Computed values

formula & functional & volume [A^3/atom] & experiment \\
\hline
B1 SrO & HSE & 17.1 & volume 14.99 Å³/atom (diffraction) \\